First-principles data

Cs₂PbCl₂At₂ (I4/mmm, tetragonal)
functional: DFT-r2SCAN
remark: without LO-TO splitting
highest phonon wavenumber at q = 0 (without LO–TO splitting): 114 1/cm

LaFe₂Ge (lanthanum iron germanide) (R-3m, rhombohedral)
functional: DFT-r2SCAN
volumetric mass density: 6.844 g/cm^3
average nearest-neighbor distance ⟨dNN⟩: 2.544 angstrom
average nearest-neighbor distance around Ge (CN = 6): 2.449 angstrom

AlN (aluminum nitride) (P4₂/mnm, tetragonal), -1% (110) biaxial strain
functional: DFT-HSE06
computed band gap Eg: 5.34 eV
expt.: unstrained AlN (2H, P63mc): band gap 6.05 eV (direct)

Ta4NbW (C2/m), +1.6% biaxial strain in the (010) plane
functional: DFT-r2SCAN
maximum distance from Nb to its first-shell neighbors: 2.858 angstrom
relative change in the (010) interplanar spacing: -1.636 %

TiSnS2Se2 (Pm)
functional: rVV10
lowest q = 0 optical phonon frequency ν_opt (minus sign if imaginary): 64.75 1/cm

ordered MgHfAs₀.₅P₁.₅ (Pm, monoclinic), under 1.5 GPa pressure
functional: DFT-HSE06
computed band gap Eg: 0.00 eV

Ba₄As₂HBr (R-3m, rhombohedral)
functional: DFT-r2SCAN
static dielectric constant ε0: 18.2

YScSi2O7 (C2)
functional: DFT-PBEsol
average nearest-neighbor distance around Y (CN = 6): 2.266 angstrom
average nearest-neighbor distance around Sc (CN = 6): 2.114 angstrom

AgNaSn2Cl6 (R3)
functional: PET-MAD-S 1.6 (machine-learned potential)
elastic stiffness c44: 2.90 GPa
Voigt-Reuss-Hill Poisson ratio ν_VRH: 0.367
speed of sound (longitudinal, polycrystalline): 2.026 km s⁻¹
polycrystalline transverse sound velocity: 0.929 km s⁻¹
Debye temperature from elastic constants: 101.0 K

Rb₄H₂O₂BrCl (Pm, monoclinic)
functional: SevenNet-l3i5 (machine-learned potential)
GH: 4.94 GPa
aggregate Young's modulus Y (VRH): 12.85 GPa
Voigt-Reuss-Hill Poisson ratio ν_VRH: 0.299
speed of sound (longitudinal, polycrystalline): 2.388 km s⁻¹
polycrystalline transverse sound velocity: 1.278 km s⁻¹
Debye temperature from elastic constants: 141.7 K

W-Rh compound W₃Rh₅ (Amm2, orthorhombic)
functional: PET-MAD-S 1.6 (machine-learned potential)
lowest q = 0 optical phonon frequency ν_opt (minus sign if imaginary): 88.46 1/cm

SiO₂ (I4₁/amd, tetragonal)
functional: DFT-PBEsol
remark: without LO-TO splitting
highest phonon wavenumber at q = 0 (without LO–TO splitting): 917 1/cm
expt.: SiO2 (rutile (stishovite), P42/mnm): highest zone-centre phonon 967 cm⁻¹ (Raman scattering)

CdHgZnS3 (Cm)
functional: DFT-PBEsol
B0: 66 GPa

Sr-Sc-La-Ir compound Sr₂ScLaIr (P4/mmm, tetragonal)
functional: PET-MAD-S 1.6 (machine-learned potential)
ΔHf: 0.05 eV atom⁻¹

ZrRu₂Ge (zirconium ruthenium germanide) (Fm-3m, cubic)
functional: PET-OMAD-S (machine-learned potential)
remark: without LO-TO splitting
highest phonon wavenumber at q = 0 (without LO–TO splitting): 226 1/cm

Mg₃Zn₄O₇ (magnesium zinc oxide) (R3m, rhombohedral)
functional: DFT-PBEsol
remark: without LO-TO splitting
highest phonon wavenumber at q = 0 (without LO–TO splitting): 645 1/cm

In-Pt-Sn compound In₃PtSn₈ (Pm-3m, cubic)
functional: SevenNet-l3i5 (machine-learned potential)
remark: without LO-TO splitting
highest phonon wavenumber at q = 0 (without LO–TO splitting): 148 1/cm

Ti-Rh-Au compound TiRhAu (C2/c, monoclinic)
functional: rev-vdW-DF2
DOS within ~0.2 eV of EF: 0.479 states/eV per atom

Hf₂NbV₅S₁₂ (hafnium niobium vanadium sulfide) (P1, triclinic), +3.6% (001) biaxial strain, out-of-plane dimension fixed
functional: DD-r2SCANH+SOC
computed band gap Eg: 1.16 eV

Ag₂GeTe₃ (Cm, monoclinic)
functional: N12
volume: 30.9 Å³/atom

MoH (P63/mmc)
functional: DFT-HSE06
DOS within ~0.4 eV of EF: 0.350 states/eV per atom
highest Gamma-point phonon wavenumber of the calculated cell: 1130 1/cm

InGa₂P₂Sb (Imm2, orthorhombic)
functional: DFT-r2SCAN
electron effective mass: 0.07 m_0

L12 NbRh₃, -3% (111) biaxial strain
functional: DFT-r2SCAN
DOS within ~0.2 eV of EF: 0.503 states/eV per atom
avg. Fermi velocity vF: 5.736 10⁵ m/s
mean in-plane stress σ∥ (positive = tensile): -21.38 GPa

Ta2CrMnCo2 (C2/m)
functional: PBEsol+DMFT
largest long-lived d-shell local moment in the paramagnetic state: 0.508 μB
maximum short-time (τ = 0) d-shell moment: 2.053 μB
ratio of the quasiparticle effective mass to the band mass: 1.380